| Crystal | Space group | Functional | Computed smallest direct gap [eV] | experiment |
|---|---|---|---|---|
| ReSeS | P-1 | HSE06 | 1.85 | ReSeS (alloy, P-1): optical gap = 1.39 eV (exciton peak in optical absorption) |